Simulation summary

* ZrTaC$_{2}$ (No. 166), -2% axial strain in the [0001] direction: DFT (PBEsol) length of lattice vector a 3.224 Å, cell length c 15.48 Å, crystallographic density D$_{x}$ 10.59 g/cc, ⟨d$_{NN}$⟩ 2.246 Å, minimum first-shell distance around Ta 2.226 Å, longest Ta–neighbour distance in the first coordination sphere 2.226 Å
* SiO$_{2}$ (silicon(IV) oxide) (No. 141): DFT (PBE) volume 8.9 Å^3/atom [experimental value: SiO2 (P3221): volume 12.57 Å³/atom (diffraction)]
* Sn$_{2}$Si$_{3}$C$_{5}$ (No. 160), (10$\bar{1}$0) plane strained biaxially by +3%, remaining dimensions unchanged: MACE-MPA-0 (machine-learned potential) E$_{strain}$ 28.37 meV/atom, half-trace of the in-plane stress tensor (compression negative) 11.02 GPa
* Ge$_{3}$Si (No. 156): DFT (PBE) formation energy from the elements 0.03 eV atom⁻¹